Benchmark for NdOI (P4/nmm)

### Lattice constant c
| source | value | notes |
|---|---|---|
| PBE+D3(BJ) | 8.913 Å | calculated |
| DFT (PBEsol) | 9.107 Å | calculated |
| rev-vdW-DF2 | 9.023 Å | calculated |
| rVV10 | 9.07 Å | calculated |
| lab | 9.183 Å | PbFCl type |
| lab | 9.197 Å | PbFCl type, X-ray powder diffraction |

### Lattice constant a
| source | value | notes |
|---|---|---|
| rVV10 | 4.103 Å | calculated |
| rev-vdW-DF2 | 4.046 Å | calculated |
| PBE+D3(BJ) | 4.044 Å | calculated |
| DFT (PBEsol) | 4.004 Å | calculated |
| lab | 4.051 Å | - |
| lab | 4.056 Å | PbFCl type |